Calculated properties

BaCuSi$_2$ (space group Cmcm, orthorhombic) was studied in vdW-DF-cx, where its formation enthalpy equals -0.37 eV/atom.
Within r²SCAN, Al$_5$Ni$_3$ (space group C2/m, monoclinic) (+1.5% biaxial strain in the (001) plane) is found to have a unit cell dimension a of 10.68 Å, a cell parameter along the b axis of 2.850 Å, a lattice parameter c of 8.709 Å, a mass density of 4.907 g/cm³, a nearest-neighbor distance averaged over all atoms of 2.470 Å and a shortest Ni nearest-neighbour distance of 2.465 Å.
NTa$_3$Zn (space group Cmcm, orthorhombic) (at 6 GPa) was studied in HSE06, where its volume per atom equals 13.8 A^3/atom.
Within PBEsol+DMFT, FeB-type manganese monoboride is found to have a long-time d-shell moment in the paramagnet (maximum over sites) of 1.137 Bohr magnetons, a largest equal-time local magnetic moment of any d shell of 2.169 Bohr magnetons and a quasiparticle mass renormalisation of 2.839.
PbPt$_{10}$Si (space group Pmmm, orthorhombic) was studied in PBEsol, where its bulk modulus B$_0$ equals 242 GPa.
In experiments on unstrained MoGe2 (Pnma), the volume is 15.65 Å³/atom (diffraction). Within r²SCAN, β-molybdenum digermanide (-1.5% uniaxial strain along [100]) is found to have a volume per atom of 14.9 A^3/atom.
Within r²SCAN, Al$_3$AsInN$_3$ (space group Cm, monoclinic) is found to have a volume per atom of 16.4 A^3/atom.
Experiment gives BLaPd3 (Pm-3m) a volume of 15.13 Å³/atom (diffraction). Within HISS, BLaPd$_3$ (space group Pm$\bar{3}$m, cubic) is found to have a volume per atom of 16.9 A^3/atom.
Within PBEsol, KNaNb2S6 (space group Cm) is found to have a bulk modulus B$_0$ of 35 GPa.
Within LDA (VWN), CoPd$_5$ (space group Cmmm, orthorhombic) (at 5 GPa) is found to have a magnetic moment per atom of 0.61 μ_B/atom.
Within HSE06, Hg$_3$Te$_5$Zn$_2$ (space group R3m, rhombohedral) is found to have a theoretical smallest direct gap of 0.456 eV.
Cr$_3$Ni$_5$ (space group Cmmm, orthorhombic) was studied in PBEsol (remark: doubtful), where its average DOS within approximately ±0.2 eV of the Fermi level equals 1.387 states/eV per atom, its spin polarization near the Fermi level equals 35.24 %, its largest single-site spin moment (m$_{max}$) equals 1.636 Bohr magnetons, its magnetocrystalline anisotropy energy (MAE, easy axis positive) equals 0.003 meV per atom, its magnetocrystalline anisotropy constant K (K > 0 for an easy axis) equals 0.043 MJ/m³ and its m$_L$ (most magnetic element) equals -0.009 Bohr magnetons.